When Ge (Fd-3m) is measured, the volume is 22.64 Å³/atom (298 K, diffraction). With PET-OMAD-S (machine-learned potential), we obtain for diamond-cubic Ge (Fd-3m) a volume of 22.8 A^3/atom.